Computed values

In the lab, V4AlC3 (P63/mmc) shows a = 2.93, c = 22.74 Å and a density of 5.16 g/cm³ (theoretical density from lattice parameters). According to PBE, V4AlC3 MAX phase has a cell parameter a of 2.926 angstrom, a c-axis lattice parameter of 22.81 angstrom, a D_calc of 5.239 g/cm^3, an avg. NN distance rNN of 2.126 angstrom, a min. C–1NN distance of 1.999 angstrom and a longest C–X distance (X = first-shell neighbor) of 2.096 angstrom. At the PBE level, the indium gallium aluminum nitride InGa2Al3N6 (space group Cm) shows a cell parameter a of 11.88 angstrom, a b-axis length of 3.223 angstrom, a c-axis lattice parameter of 7.670 angstrom, a D_calc of 4.902 g/cm^3, an avg. NN distance rNN of 1.935 angstrom and a cell angle beta (conventional cell) of 104.8 deg. According to PBE, ordered Ta0.5Nb0.5P (space group Imm2) (uniaxial strain ε = +2.25% along [010]) has a cell parameter a of 3.306 angstrom, a b-axis length of 3.424 angstrom, a c-axis lattice parameter of 11.36 angstrom, a D_calc of 8.674 g/cm^3, an avg. NN distance rNN of 2.542 angstrom and a min. P–1NN distance of 2.531 angstrom. At the PBEsol level, SnWO5 (space group Pmc21) shows a cell parameter a of 3.542 angstrom, a b-axis length of 5.179 angstrom, a c-axis lattice parameter of 12.55 angstrom, a D_calc of 5.517 g/cm^3, an avg. NN distance rNN of 1.860 angstrom and a longest O–X distance (X = first-shell neighbor) of 2.021 angstrom. As measured, W2C (P-31m) has a = 5.19, c = 4.724 Å (ε-Fe2N type, powder, neutron diffraction). As measured, W2C (hexagonal) has a density of 17.34 g/cm³ (theoretical density). At the r2SCAN level, W2C (space group P-31m) shows a cell parameter a of 5.235 angstrom, a c-axis lattice parameter of 4.748 angstrom, a D_calc of 16.78 g/cm^3, an avg. NN distance rNN of 2.103 angstrom, a min. W–1NN distance of 2.099 angstrom and a longest W–X distance (X = first-shell neighbor) of 2.119 angstrom. As measured, Li2MnO3 (C2/m) has a = 4.937, b = 8.532, c = 5.03 Å (diffraction, on the paper's own axes). As measured, Li2MnO3 (monoclinic, C2/m) at ambient pressure has a density of 3.9 g/cm³. According to LDA, monoclinic Li2MnO3 (under 12 GPa pressure) has a cell parameter a of 4.717 angstrom, a b-axis length of 8.164 angstrom, a c-axis lattice parameter of 4.759 angstrom, a D_calc of 4.487 g/cm^3, an avg. NN distance rNN of 1.886 angstrom and a min. Mn–1NN distance of 1.854 angstrom. In the lab, In6Se7 (P21/m) shows a = 9.433 Å (on the paper's own axes). According to PBE, the indium selenide In6Se7 (space group P21/m) (uniaxial strain ε = -1% along [100]) has a cell parameter a of 9.523 angstrom, a b-axis length of 4.152 angstrom, a c-axis lattice parameter of 18.15 angstrom, a D_calc of 5.848 g/cm^3, an avg. NN distance rNN of 2.754 angstrom and a min. In–1NN distance of 2.678 angstrom. In the lab, Pb (Fm-3m) shows a = 4.95 Å (fcc (A1), 293 K, 99.99% purity, X-ray diffraction) and a density of 11.3 g/cm³ (cubic close-packed). According to PBEsol, fcc Pb has a cell parameter a of 4.925 angstrom, a D_calc of 11.52 g/cm^3 and an avg. NN distance rNN of 3.482 angstrom.